## SrCuNiP2 (I-4m2)
DFT (r2SCAN) results
average volume per atom: 15.8 Å3/atom

## AuMg4 (I4/mmm)
MS-B86bl results
average volume per atom: 21.0 Å3/atom

## ScPt2Si2 (I4/mmm)
DFT (r2SCAN) results
average volume per atom: 16.1 Å3/atom

## Y2Rh2PbSi (Imma)
HSE03 results
average volume per atom: 21.0 Å3/atom

## TaNbRu4Rh2 (P4/mmm)
DFT (LDA) results
average volume per atom: 14.0 Å3/atom

## CuGaC4PN3 (R3m)
DFT (LDA) results
average volume per atom: 20.6 Å3/atom

## wurtzite GaP (P6_3mc)
GFN1-xTB (tight binding) results
average volume per atom: 22.5 Å3/atom
experimental value: GaP (F-43m): volume 20.24 Å³/atom (diffraction)

## Nb4MoAl (P4/mmm)
DFT (PBEsol) results
average volume per atom: 16.8 Å3/atom

## H4SnNI3 (R3)
hybrid DFT (HSE06) results
average volume per atom: 28.5 Å3/atom

## CsRb2SbF6 (R3)
r2SCAN+D4 results
average volume per atom: 21.3 Å3/atom

## Rb2SnH6 (P-3m1)
OFR2 results
average volume per atom: 15.4 Å3/atom

## beta-GaSe
vdW-DF2 results
average volume per atom: 28.2 Å3/atom
experimental value: volume 24.13 Å³/atom (diffraction)

## Zr3N (P6_322)
hybrid DFT (HSE06) results
average volume per atom: 18.1 Å3/atom

## Y2Ag3 (I4/mmm)
DFT (r2SCAN) results
average volume per atom: 22.3 Å3/atom

## Na2HgBr4 (Cmmm)
SCAN results
average volume per atom: 29.0 Å3/atom

## B2Al2NP3 (C2)
DFT (r2SCAN) results
average volume per atom: 13.3 Å3/atom

## Mg2SiO4 (Cmc2_1), pressure: 5 GPa
DFT (PBEsol) results
average volume per atom: 8.5 Å3/atom
experimental value: Mg2SiO4 (Pnma) at ambient pressure: volume 10.37 Å³/atom (diffraction)

## In4AlPAs4 (R3m)
hybrid DFT (HSE06) results
average volume per atom: 26.8 Å3/atom

## Al3N2As (P3m1)
PET-OMAD-S (machine-learned potential) results
average volume per atom: 13.8 Å3/atom

## Ba2VO4 (I4/mmm)
DFT (r2SCAN) results
average volume per atom: 15.2 Å3/atom

## AlBN2 (Pm), under biaxial strain of -1.5% in the (100) plane
r2SCAN+rVV10 results
average volume per atom: 9.2 Å3/atom

## Hf2SnN (R3m)
r2SCAN+D3(BJ) results
average volume per atom: 16.4 Å3/atom

## Sn3STe5 (P3m1)
rVV10 results
average volume per atom: 30.9 Å3/atom

## MgAg2SnSe3Te (Cm)
hybrid DFT (HSE06) results
average volume per atom: 29.1 Å3/atom

## ordered Ga0.5Al0.5O (R-3m), uniaxially strained by -2.4% along [1-100]
DFT (r2SCAN) results
average volume per atom: 10.1 Å3/atom

## MoPAs (Cmc2_1)
DFT (r2SCAN) results
average volume per atom: 15.8 Å3/atom

## Cs4Na3LiSe4 (I-42m)
DFT (PBEsol) results
average volume per atom: 31.5 Å3/atom

## SbSeCl (C2/m), under biaxial strain of +3% in the (100) plane
rVV10 results
average volume per atom: 28.9 Å3/atom

## IrPdCuGa (F-43m), under biaxial strain of +2% in the (001) plane
SOGGA results
average volume per atom: 13.4 Å3/atom

## Pt3MgO6 (Cmmm)
DFT (r2SCAN) results
average volume per atom: 11.2 Å3/atom

## Zr3N4 (R-3m)
vdW-DF-cx results
average volume per atom: 12.2 Å3/atom
experimental value: Zr3N4 (I-43d): volume 10.94 Å³/atom (diffraction)

## Na2SrBr4 (C2/m)
DFT (r2SCAN) results
average volume per atom: 32.6 Å3/atom